| Formula | Symmetry | Case | Method | Remark | Result | lab value |
|---|---|---|---|---|---|---|
| MnSn | P6/mmm | (10-11)-oriented surface, 4.2 Å thick | DFT-PBEsol | - | surface energy 1.56 J/m^2 | - |
| LiLa2FeO6 | R-3 | neutral antisite Fe on the Li sublattice, 40-site supercell, all Δμ = 0 relative to the elemental phases | DFT-r2SCAN | not the ground state; doubtful: the run may have ended in a false, metastable or unconverged electronic or spin state | defect formation energy 0.18 eV | - |
| MnNi6Ga | P4/mmm | - | DFT-PBEsol | - | density of states within about 0.4 eV of the Fermi energy 1.076 states/eV per atom; spin polarisation near the Fermi level 5.13 %; largest atomic spin magnetic moment 2.994 μB | - |
| Ti2Ru | I4/mmm | - | DFT-HSE06 | - | calculated energy band gap 0.00 eV | - |
| CaZnO2 | Pnma | - | DFT-HSE06 | - | calculated lowest direct band-gap energy E_dir 3.800 eV | - |
| Ca3MgIn4 | P4/mmm | (110) surface, 13.1 Å film | DFT-PBEsol | doubtful: the cell's symmetry or starting geometry may have kept it from a lower structure | work function φ 3.39 eV | - |
| CsYbS2 | R-3m | (11-20) surface, 7.9 Å film | MS2 | doubtful: it includes the strain energy of another functional's geometry | surface energy 0.49 J/m^2 | - |
| Cd5ZnSeTe5 | Cm | P substituting for Te (site 1 of 5), 1 in 15 | DFT-r2SCAN | - | cell length a 16.75 angstrom; cell length b 4.479 angstrom; unit cell dimension c 10.76 angstrom; average distance from the dopant site to its 4 nearest neighbors 2.460 angstrom; change in cell volume per atom -1.944 % | - |
| MnFe2Ni3 | C2/m | (100) surface, 7.4 Å film | DFT-PBEsol | - | total magnetic moment per atom 1.48 Bohr magnetons per atom | - |
| FeN2 | Pnnm | (010) surface, 4.6 Å film | DFT-r2SCAN | - | density of states within about 0.2 eV of the Fermi energy 0.343 states/eV per atom; spin polarisation near the Fermi level 45.80 %; largest atomic spin magnetic moment 1.784 μB | - |
| beta-Al2TiO5 | Cmcm | - | HISS | - | calculated widest gap in the density of states around E_F 5.563 eV; calculated gap between the highest occupied and lowest unoccupied levels 5.563 eV | - |
| Au5In2 | C2/c | - | HISS | - | density of states within about 0.4 eV of the Fermi energy 0.231 states/eV per atom | - |
| CdZn2S3 | P31m | (10-10) surface, 17.5 Å film | PET-OMAD-S (machine-learned potential) | - | surface energy 0.39 J/m^2 | - |
| Fe15GaGe4 | P4/mmm | - | r²SCAN+rVV10 | doubtful: it includes the strain energy of another functional's geometry | enthalpy of formation -0.10 eV/atom | - |
| CaB2C2 | I4/mcm | (100)-oriented surface, 10.7 Å thick | DFT-HSE06 | - | average nearest-neighbor distance 1.706 angstrom; film thickness t from the outermost nuclear positions 9.633 angstrom; shortest interatomic distance 1.411 angstrom | - |
| Y2CoIn2 | C2/m | - | PET-OMat-S (machine-learned potential) | - | volume 23.8 Å³ per atom | - |
| Ta2Si | I4/mcm | W substitutional on Si, 1 out of 8 | MS-B86bl | - | density of states within about 0.4 eV of the Fermi energy 0.690 states/eV per atom | - |
| Pd11SiIn4 | C2 | large pair separation | r²SCAN+SOC | - | density of states within about 0.4 eV of the Fermi energy 0.373 states/eV per atom | - |
| LaRu2Si2N | I4/mmm | (100)-oriented surface, 6.1 Å thick | r²SCAN+SOC | - | surface energy 2.07 J/m^2 | - |
| Ca3Mg2Al | P4/mmm | (110)-oriented surface, 5.4 Å thick | DFT (LDA) | doubtful: it includes the strain energy of another functional's geometry | surface energy 0.72 J/m^2 | - |
| YWN3 | Pmc2_1 | (010)-oriented surface, 17.7 Å thick | DFT-r2SCAN | - | calculated lowest direct band-gap energy E_dir 2.046 eV | - |
| Hf2TiC2 | C2/m | (100) surface, 9.5 Å film | vdW-DF3-opt1 | doubtful: it includes the strain energy of another functional's geometry | surface energy 2.85 J/m^2 | - |
| MoPt2Si2Ge | - | film with its surfaces parallel to the (010) planes, roughly 9 angstroms thick, using the ordered phase's crystallographic axes, outermost silicon atoms replaced by tin | DFT (LDA) | - | work function φ 4.63 eV | - |
| ordered Li2Te0.25S0.75 | Pm-3m | - | PET-OMat-S (machine-learned potential) | - | volume 17.3 Å³ per atom | - |
| Ca2HfIr3 | P63/mmc | - | TM | - | density of states within about 0.4 eV of the Fermi energy 0.632 states/eV per atom | - |
| CsUZrTe5 | Pmma | neutral U vacancy defect, 32-atom supercell | DFT-PBEsol | - | mean radial shift ⟨Δr⟩ of the defect's first neighbours (negative if inward) 0.029 angstrom; greatest distance moved by any host atom 0.152 angstrom | - |
| W2RuNi | I4/mmm | (100)-oriented surface, 3.8 Å thick | DFT-PBEsol | - | calculated energy band gap 0.00 eV | - |
| GeAl2O4 | Ama2 | neutral native O interstitial, 42-site supercell, all Δμ = 0 relative to the elemental phases | MACE-MPA-0 (machine-learned potential) | - | defect formation energy -1.27 eV | - |
| YZnAsO | R-3m | - | DFT-HSE06 | - | cell length a 3.958 angstrom; unit cell dimension c 30.92 angstrom; ρ 5.826 g/cm³; average nearest-neighbor distance 2.324 angstrom; shortest interatomic distance 2.209 angstrom | - |
| Te | P3121 | (0001) surface, 4.0 Å film | DFT-HSE06 | - | calculated energy band gap 0.00 eV | bulk Te (P3221): band gap 0.33 eV |
| Cr3Si-type Ta3Pt | - | neutral Ta vacancy defect, tantalum-rich, 32 atoms/cell | DFT-HSE06 | doubtful: it includes the strain energy of another functional's geometry | defect formation energy 2.39 eV | - |
| Cd3Zn3S2Se4 | Cm | - | HISS | - | calculated widest gap in the density of states around E_F 2.486 eV; calculated gap between the highest occupied and lowest unoccupied levels 2.486 eV | - |